Crystal & Space group & System & measured & Theory & Remark & Result \\
\hline
Sc$_{3}$LaSi$_{3}$ & P6$_{3}$/mmc, No. 194 & - & - & DFT-r2SCAN & - & total magnetic moment per atom 0.00 μB per atom \\
MnAs & P63/mmc & - & MnAs (Pnma): volume = 16.73 Å³/atom (diffraction) & DFT-r2SCAN & - & V/N 17.9 A^3/atom \\
Cr$_{10}$GaNa$_{7}$O$_{20}$ & R3m, No. 160 & - & - & r2SCAN+U & - & V/N 10.3 A^3/atom \\
Na2NbSe3 & P63/mcm & double counting: following, kelvin: 600 & - & r2SCAN+DMFT at 600 K, paramagnetic & - & E$_{g}$ (DMFT, paramagnetic) 0.0 eV; largest long-lived local moment along one axis in paramagnetic DMFT 0.67 μ_B; largest DMFT instantaneous on-site magnetic moment (z component) 1.71 μ_B \\
ZnGeSiO$_{5}$ & P2$_{1}$, No. 4 & - & - & DFT-r2SCAN & - & V/N 13.7 A^3/atom \\
WSc$_{2}$N$_{4}$ & Fddd, No. 70 & - & - & DFT-r2SCAN & - & total magnetic moment per atom 0.00 μB per atom \\
Nb$_{2}$MgN$_{4}$ & Ima2, No. 46 & - & - & r2SCAN+rVV10 & - & V/N 12.3 A^3/atom \\
Ti$_{6}$N & P$\bar{3}$1c, No. 163 & - & - & DFT-r2SCAN & - & V/N 15.4 A^3/atom \\
LaBiPdS5 & Pc & - & - & r2SCAN+rVV10 & - & V/N 21.9 A^3/atom \\
B19 NiTi & - & - & NiTi (P21/m): volume = 13.69 Å³/atom (diffraction) & DFT-r2SCAN & - & V/N 13.4 A^3/atom \\
AlYB$_{4}$ & P6/mmm, No. 191 & - & - & DFT-r2SCAN & - & crystallographic density D$_{x}$ 4.36 g/cm3; energy above the convex hull of competing phases 231 meV per atom; atomization energy per atom 5.73 eV per atom; DOS at E$_{F}$ 0.20 per eV per atom \\
SrLiAs & Pnma, No. 62 & - & - & r2SCAN+rVV10 & - & B$_{0}$ 43 GPa \\
ZrCu$_{2}$O$_{4}$ & I4$_{1}$/a, No. 88 & - & - & DFT-HSE06 & - & computed E$_{g}$ (direct) 3.31 eV; computed band gap including spin-orbit coupling 3.15 eV \\
HfZn$_{3}$S$_{5}$ & Pnma, No. 62 & - & - & r2SCAN+rVV10 & - & V/N 20.1 A^3/atom \\
BeMgSe$_{2}$ & Pmn2$_{1}$, No. 31 & - & - & r2SCAN+rVV10 & - & computed E$_{g}$ 2.22 eV \\
NaCl-type SnS & - & (210) face & - & r2SCAN+rVV10 & - & surface energy 0.28 J m⁻² \\
Ni$_{3}$Co$_{3}$Mo & Imm2, No. 44 & - & - & DFT-r2SCAN & - & crystallographic density D$_{x}$ 9.37 g/cm3; energy above the convex hull of competing phases 76 meV per atom; atomization energy per atom 4.78 eV per atom; DOS at E$_{F}$ 0.75 per eV per atom \\
Ir$_{2}$SnO$_{6}$ & Pbcn, No. 60 & - & - & r2SCAN+rVV10 & - & maximum atomic magnetic moment μ$_{max}$ 0.25 μ_B; spontaneous magnetization 0.00 T; E(lowest non-FM order) − E(FM) -9 meV per magnetic atom \\
BiInO3 & Pbam & - & - & DFT-HSE06 & - & computed E$_{g}$ 3.83 eV \\
AuSbF2 & C2/m & - & - & r2SCAN+rVV10 & - & V/N 18.5 A^3/atom \\
La4SbO4I & C2/m & (101) surface & - & DFT-r2SCAN & - & surface energy 0.66 J m⁻² \\
NiLu$_{2}$O$_{5}$ & Immm, No. 71 & - & - & r2SCAN+U & the magnetic order is undecided & total magnetic moment per atom 0.00 μB per atom \\
FeMn$_{2}$MoZr$_{2}$ & Cmcm, No. 63 & - & - & DFT-r2SCAN & - & elastic shear modulus 63 GPa; Young's modulus (Y) 161 GPa \\
CrMg$_{3}$Se$_{4}$ & Pm$\bar{3}$m, No. 221 & - & - & DFT-r2SCAN & - & V/N 20.1 A^3/atom \\